DFT-r2SCAN predicts that $\mathrm{Sr_{Ca}}$ in PtCaSi$_{3}$ in I4mm (1-in-5 replacement) has a lattice constant a of 4.248 Å, a lattice constant c of 9.856 Å, a mean distance from the doped site to its 17 nearest neighbours of 3.277 Å and a change in volume per atom of 1.079 %.
DFT-PBE predicts that Ta$_{2}$ZrC$_{3}$ in Immm has a lattice constant a of 3.208 Å, a lattice constant b of 4.548 Å, a lattice constant c of 9.642 Å, a density of 11.55 g/cm³, a mean distance to the nearest neighbour of 2.249 Å and a shortest distance between two atoms of 2.239 Å.
DFT-PBEsol predicts that B4N3P in Cm has a lattice constant a of 10.21 Å, a lattice constant b of 2.704 Å, a lattice constant c of 4.748 Å, a density of 3.319 g/cm³, a mean distance to the nearest neighbour of 1.626 Å and a β of the conventional cell of 117.5 °.
DFT-r2SCAN predicts that TiHfGe$_{2}$Si$_{2}$ in C2 has a lattice constant a of 5.021 Å, a lattice constant b of 8.608 Å, a lattice constant c of 5.074 Å, a density of 7.451 g/cm³, a mean distance to the nearest neighbour of 2.624 Å and a mean distance from Hf to its 10 nearest neighbours of 2.792 Å.
DFT-PBEsol predicts that PtIr$_{3}$ in Pmmn has a lattice constant a of 2.728 Å, a lattice constant b of 3.849 Å, a lattice constant c of 10.90 Å, a density of 22.40 g/cm³, a mean distance to the nearest neighbour of 2.690 Å and a shortest distance between two atoms of 2.669 Å.
DFT-PBE gives $\mathrm{Al_{Zn}}$ in Zn$_{2}$Mg$_{2}$S$_{3}$Te in Amm2 (1-in-8 replacement) a lattice constant a of 4.105 Å, a lattice constant b of 8.178 Å, a lattice constant c of 11.54 Å, a mean distance from the doped site to its 4 nearest neighbours of 2.409 Å and a change in volume per atom of 1.034 %.
DFT (LDA) gives Ge$_{3}$Si$_{7}$ in Cm a lattice constant a of 12.80 Å, a lattice constant b of 3.864 Å and a lattice constant c of 9.452 Å.
DFT-r2SCAN gives $\mathrm{Ta_{Nb}}$ in L21 AlRu$_{2}$Nb (1-in-8 replacement) a lattice constant a of 6.155 Å, a mean distance from the doped site to its 8 nearest neighbours of 2.663 Å and a change in volume per atom of -0.019 %.
DFT-PBE predicts that LiF$_{2}$H in R$\bar{3}$m (biaxially strained by -2% in the ordered crystal's own (0001) plane) has a lattice constant a of 2.970 Å and a lattice constant c of 13.33 Å. When unstrained LiF2H (CsCl2I type, R-3m) is measured, a = 3.003, c = 13.186 Å.
DFT-PBEsol gives HfTi3O8 in Amm2 a lattice constant a of 3.731 Å, a lattice constant b of 6.226 Å and a lattice constant c of 11.44 Å.
DFT-PBE gives NiFeB$_{2}$ in Pmn2$_{1}$ a lattice constant a of 3.075 Å, a lattice constant b of 5.195 Å and a lattice constant c of 3.960 Å.
DFT-PBE gives $\mathrm{P_{O}}$ (site 2 of 3) in thortveitite-type Mg$_{2}$As$_{2}$O$_{7}$ in C2/m (with 7.14% phosphorus) a lattice constant a of 6.896 Å, a lattice constant b of 8.666 Å, a lattice constant c of 4.954 Å, a mean distance from the doped site to its 2 nearest neighbours of 2.223 Å and a change in volume per atom of 5.741 %.
DFT-PBE gives GaAu in Pnma a lattice constant a of 6.180 Å, a lattice constant b of 3.716 Å, a lattice constant c of 6.454 Å, a density of 11.95 g/cm³, a mean distance to the nearest neighbour of 2.649 Å and a shortest distance between two atoms of 2.649 Å. Measurements on it find a = 6.267, b = 3.421, c = 6.397 Å (diffraction, on the paper's own axes).
DFT-PBE predicts that $\mathrm{N_{O}}$ (6-fold site) in Cu$_{2}$SrO$_{3}$ in Pmmn (with 8.33% nitrogen) has a lattice constant a of 4.048 Å, a lattice constant b of 11.24 Å, a lattice constant c of 3.729 Å, a mean distance from the doped site to its 2 nearest neighbours of 1.841 Å and a change in volume per atom of 2.635 %.
DFT-PBEsol gives $\mathrm{N_{O}}$ (next to 2 Fe and 1 Nb) in NbFeO$_{4}$ in Cmmm (+2% biaxial strain in the (001) plane ({001} in the parent tetragonal cell), 1/16 doping) (remark: not the ground state) a lattice constant a of 6.659 Å, a lattice constant b of 6.833 Å, a lattice constant c of 2.959 Å, a mean distance from the doped site to its 3 nearest neighbours of 1.905 Å and a change in volume per atom of -1.185 %.
DFT-PBE gives $\mathrm{Al_{C}}$ in monoclinic Na$_{2}$CO$_{3}$ (1-in-8 replacement) a lattice constant a of 9.166 Å, a lattice constant b of 5.401 Å, a lattice constant c of 6.281 Å, a mean distance from the doped site to its 3 nearest neighbours of 1.689 Å and a change in volume per atom of 5.601 %.
DFT-PBEsol gives Ga substituting for Si in SiC in Imm2 (under -3% of biaxial strain in the (110) plane, 1 in 16) a lattice constant a of 2.990 Å, a lattice constant b of 3.141 Å, a lattice constant c of 4.228 Å and a change in volume per atom of 0.794 %.
DFT-PBE gives NbBiLi$_{2}$O$_{6}$ in R$\bar{3}$ a lattice constant a of 5.266 Å, a lattice constant c of 14.45 Å, a density of 5.909 g/cm³, a mean distance to the nearest neighbour of 1.987 Å and a shortest distance between two atoms of 1.968 Å.
DFT-PBEsol predicts that Mg substituting for Li in LiVO2 in P4/mmm (1 in 8) has a lattice constant a of 2.892 Å, a lattice constant c of 3.935 Å, a mean distance from the doped site to its 6 nearest neighbours of 2.020 Å and a change in volume per atom of 2.306 %.
DFT-PBE gives Cr$_{2}$ZnO$_{4}$ in I4$_{1}$/amd a lattice constant a of 5.967 Å and a lattice constant c of 8.303 Å. When it is measured, a = 5.888, c = 8.309 Å (5.4 K, synchrotron X-ray powder diffraction).
DFT-PBE gives $\mathrm{Ga_{Sn}}$ in SnGe$_{2}$Si$_{5}$ in R3m (1-in-4 replacement) a lattice constant a of 3.990 Å and a change in volume per atom of -1.533 %.
DFT-PBEsol gives $\mathrm{In_{Si}}$ (site 1 of 2) in NbTaSi$_{2}$C$_{4}$ in P3m1 (1-in-8 replacement) a lattice constant a of 3.249 Å, a lattice constant c of 10.94 Å, a mean distance from the doped site to its 4 nearest neighbours of 2.181 Å and a change in volume per atom of 2.673 %.
DFT-PBE predicts that B2NP in P3m1 has a lattice constant a of 2.897 Å, a lattice constant c of 4.871 Å, a density of 3.124 g/cm³, a mean distance to the nearest neighbour of 1.700 Å and a shortest distance between two atoms of 1.601 Å.
DFT-PBE predicts that Hf3Ti2N5 in R-3m has a lattice constant a of 3.152 Å and a lattice constant c of 38.17 Å.